DFT results

Formula	Space group	Functional	Volume [A^3/atom]	observed
cesium thulium beryllium selenide (CsTmBeSe3)	#11	r²SCAN+rVV10	29	-
Pb3US6	P21/c	r²SCAN+rVV10	26	-
copper aluminum selenide (CuAlSe2)	#160	DFT-r2SCAN	22	CuAlSe2 (I-42d): volume 21.54 Å³/atom (diffraction)
barium lanthanum platinum boride (BaLaPt8B2)	#191	DFT-r2SCAN	17	-